DFT results

According to LDA, 3R-TaS2 has an elastic constant C13 of 13.73 GPa, an elastic constant C33 of 72.19 GPa, an elastic constant C44 of 17.45 GPa and a Poisson's ratio (Hill average) of 0.253.

According to r²SCAN, SrFeGaO4 in Pnma has a largest spin moment on one atom of 4.110 μB.

At the MACE-MPA-0 (machine-learned potential) level, Ba2LaRuO6 in No. 12 shows an energy relative to the P-1 structure of 0.00 meV/atom.

At the GGA-PBEsol level, hcp Zn in No. 194 shows a density of states within about 0.2 eV of the Fermi level of 0.182 states/eV per atom, a mean Fermi velocity of 14.54 10⁵ m/s and a melting point of 673.1 K. As measured, it has a melting point of 692.68 K (ITS-90 freezing point at 1 atm).

At the WC level, ordered Ta0.5Nb0.5C in No. 164 (remark: doubtful: it includes the strain energy of another functional's geometry) shows an energy relative to the P3m1 order of 1.591 meV/atom.

At the GGA-PBE level, LuOCl in P4/nmm shows a calculated smallest direct gap of 4.894 eV.

At the WC level, β-Si3N4 (remark: without LO-TO splitting) shows a top optical phonon of 1040 cm⁻¹. Measurements on it find a highest zone-centre phonon of 1047 cm⁻¹ (Raman).

According to r²SCAN, GaScBN3 in No. 156 (at the lattice parameters of GaAlBN3) has a mean distance to the nearest neighbour of 1.714 Å and a mean distance from the Sc site to its 4 nearest neighbours of 1.938 Å.

According to PW91, Ba2TiPbO6 in No. 123 has a calculated smallest direct gap of 1.225 eV.

According to GGA-PBEsol, PtNi3GeSi3 in Pm has a volume of 12.9 Å³ per atom.

According to PET-OMat-S (machine-learned potential), LiBiTiSnO6 in No. 146 (+2.25% strain applied along the [11-20] axis) has a volume of 12.6 Å³ per atom.

At the mBJ level, Sr2HfSnO6 in C2/m (at 4 GPa) shows a mean electron mass of 0.53 electron masses.